{"formula": "orthorhombic tantalum(V) oxide", "sg": "Cmmm", "case": "biaxially strained by +0.8% in the (010) plane", "xc": "DFT (PBEsol)", "remark": "without LO-TO splitting", "highest-frequency Γ mode without LO–TO splitting [cm^-1]": 846}
{"formula": "orthorhombic aluminum indium gallium nitride (Al2InGaN4)", "sg": "Amm2", "xc": "PET-MAD-S 1.6+D3(BJ) (machine-learned potential)", "remark": "without LO-TO splitting", "highest-frequency Γ mode without LO–TO splitting [cm^-1]": 757}
{"formula": "rhombohedral lanthanum titanium oxide (La4Ti3O12)", "sg": "R-3", "case": "biaxially strained by -1.2% in the (11-20) plane", "xc": "DFT (PBEsol)", "remark": "without LO-TO splitting", "highest-frequency Γ mode without LO–TO splitting [cm^-1]": 759}
{"formula": "orthorhombic zirconium disilicide", "sg": "Cmcm", "xc": "MACE-MPA-0 (machine-learned potential)", "remark": "without LO-TO splitting", "highest-frequency Γ mode without LO–TO splitting [cm^-1]": 411}
{"formula": "trigonal hafnium niobium tungsten nitride (HfNbW2N4)", "sg": "P3m1", "xc": "DFT (PBEsol)", "remark": "without LO-TO splitting", "highest-frequency Γ mode without LO–TO splitting [cm^-1]": 646}
{"formula": "Nb5In", "sg": "P4/mmm", "xc": "DFT (PBEsol)", "remark": "without LO-TO splitting", "highest-frequency Γ mode without LO–TO splitting [cm^-1]": 225}
{"formula": "cubic iron gallium germanide (FeGaGe)", "sg": "F-43m", "xc": "DFT (PBEsol)", "remark": "without LO-TO splitting", "highest-frequency Γ mode without LO–TO splitting [cm^-1]": 224}
{"formula": "stishovite (silicon dioxide)", "xc": "PET-OMAD-S (machine-learned potential)", "remark": "without LO-TO splitting", "highest-frequency Γ mode without LO–TO splitting [cm^-1]": 911, "expt.": "highest zone-centre phonon 966.2 cm⁻¹ (Raman)"}
{"formula": "tetragonal Ba3 Cd1 N2 O1", "sg": "P4/mmm", "case": "same cell size and shape as Ba3CoN2O", "xc": "DFT (PBEsol)", "remark": "without LO-TO splitting", "highest-frequency Γ mode without LO–TO splitting [cm^-1]": 635}
{"formula": "L10 VPt", "case": "+4.5% biaxial (100) strain at constant perpendicular cell length", "xc": "r2SCAN meta-GGA", "remark": "without LO-TO splitting", "highest-frequency Γ mode without LO–TO splitting [cm^-1]": 162}
{"formula": "tetragonal strontium titanium ruthenium oxide (Sr2TiRuO6)", "sg": "I4/m", "xc": "SevenNet-l3i5 (machine-learned potential)", "remark": "without LO-TO splitting", "highest-frequency Γ mode without LO–TO splitting [cm^-1]": 742}
{"formula": "rhombohedral Al4 As4 In1 N1", "sg": "R3m", "case": "same cell size and shape as InGa4NAs4", "xc": "DFT (PBEsol)", "remark": "without LO-TO splitting", "highest-frequency Γ mode without LO–TO splitting [cm^-1]": 681}
{"formula": "KCoO2", "sg": "P4/nmm", "case": "+2% biaxial strain in the (001) plane, other dimensions held", "xc": "DFT (PBEsol)", "remark": "not the ground state; without LO-TO splitting", "highest-frequency Γ mode without LO–TO splitting [cm^-1]": 747}
{"formula": "Mg3Cu2Tl", "sg": "P4/mmm", "xc": "DFT (PBEsol)", "remark": "doubtful: the k-mesh, or the interpolation on it, may be too coarse; without LO-TO splitting", "highest-frequency Γ mode without LO–TO splitting [cm^-1]": 269}
{"formula": "cubic CaNbO3", "xc": "MACE-MPA-0 (machine-learned potential)", "remark": "without LO-TO splitting", "highest-frequency Γ mode without LO–TO splitting [cm^-1]": 587}
{"formula": "Zn3S2Te", "sg": "Imm2", "xc": "DFT (PBEsol)", "remark": "without LO-TO splitting", "highest-frequency Γ mode without LO–TO splitting [cm^-1]": 316}
{"formula": "monoclinic copper cadmium aluminum sulfide (CuCdAlS3)", "sg": "Cm", "case": "biaxially strained by +2% in the (001) plane", "xc": "DFT (PBEsol)", "remark": "without LO-TO splitting", "highest-frequency Γ mode without LO–TO splitting [cm^-1]": 456}
{"formula": "tetragonal indium gallium sulfide (In5GaS8)", "sg": "I-4", "case": "pressure: 2 GPa", "xc": "DFT (PBEsol)", "remark": "without LO-TO splitting", "highest-frequency Γ mode without LO–TO splitting [cm^-1]": 313}
{"formula": "tetragonal barium ruthenium arsenide (BaRuAs)", "sg": "P4/nmm", "case": "biaxially strained by +2% in the (001) plane", "xc": "r2SCAN meta-GGA", "remark": "without LO-TO splitting", "highest-frequency Γ mode without LO–TO splitting [cm^-1]": 251}
{"formula": "cubic magnesium molybdenum oxide (MgMo2O4)", "sg": "Fd-3m", "case": "pressure: 12 GPa", "xc": "DFT (PBEsol)", "remark": "without LO-TO splitting", "highest-frequency Γ mode without LO–TO splitting [cm^-1]": 809}
{"formula": "hexagonal intermetallic Zn4Pt2InAl", "sg": "P-6m2", "xc": "PET-OMAD-S (machine-learned potential)", "remark": "without LO-TO splitting", "highest-frequency Γ mode without LO–TO splitting [cm^-1]": 295}
{"formula": "tetragonal cesium potassium sulfide (CsKS)", "sg": "P42/mmc", "case": "same cell size and shape as CsRbS", "xc": "HSE06 hybrid DFT", "remark": "without LO-TO splitting", "highest-frequency Γ mode without LO–TO splitting [cm^-1]": 167}
{"formula": "rhombohedral Al2 In3 P2 Sb3", "sg": "R3m", "case": "biaxially strained by -1.5% in the (0001) plane", "xc": "GAM", "remark": "without LO-TO splitting", "highest-frequency Γ mode without LO–TO splitting [cm^-1]": 403}
{"formula": "tetragonal zinc tin telluride (Zn3SnTe4)", "sg": "I-42m", "xc": "DFT-LDA", "remark": "without LO-TO splitting", "highest-frequency Γ mode without LO–TO splitting [cm^-1]": 194}
{"formula": "tetragonal strontium magnesium bismuth hydride (SrMgBiH)", "sg": "P4/nmm", "xc": "SevenNet-l3i5 (machine-learned potential)", "remark": "without LO-TO splitting", "highest-frequency Γ mode without LO–TO splitting [cm^-1]": 819}
{"formula": "monoclinic Hg1 Se1 Te2 Zn2", "sg": "Cm", "xc": "r2SCAN meta-GGA", "remark": "without LO-TO splitting", "highest-frequency Γ mode without LO–TO splitting [cm^-1]": 205}
{"formula": "matlockite-type PbFBr", "xc": "r2SCAN meta-GGA", "remark": "without LO-TO splitting", "highest-frequency Γ mode without LO–TO splitting [cm^-1]": 272}
{"formula": "monoclinic intermetallic Cu2AgAu", "sg": "P2/m", "xc": "SevenNet-0 (machine-learned potential)", "remark": "without LO-TO splitting", "highest-frequency Γ mode without LO–TO splitting [cm^-1]": 201}
{"formula": "monoclinic intermetallic Ni2AgAu", "sg": "P2/m", "xc": "r2SCAN meta-GGA", "remark": "without LO-TO splitting", "highest-frequency Γ mode without LO–TO splitting [cm^-1]": 240}
{"formula": "4H-tin(IV) sulfide", "case": "biaxially strained by +2% in the (0001) plane", "xc": "r²SCAN+D3(BJ)", "remark": "without LO-TO splitting", "highest-frequency Γ mode without LO–TO splitting [cm^-1]": 349, "expt.": "unstrained SnS2 (P-3m1): highest zone-centre phonon 339 cm⁻¹ (single crystal, room-temperature far-infrared reflectivity)"}
{"formula": "tetragonal intermetallic TiNbCu6", "sg": "P4/mmm", "xc": "HSE06 hybrid DFT", "remark": "without LO-TO splitting", "highest-frequency Γ mode without LO–TO splitting [cm^-1]": 257}
{"formula": "monoclinic scandium dioxide", "sg": "C2/m", "case": "-1.5% [100] uniaxial strain", "xc": "PET-OMat-S+D3(BJ) (machine-learned potential)", "remark": "without LO-TO splitting", "highest-frequency Γ mode without LO–TO splitting [cm^-1]": 931}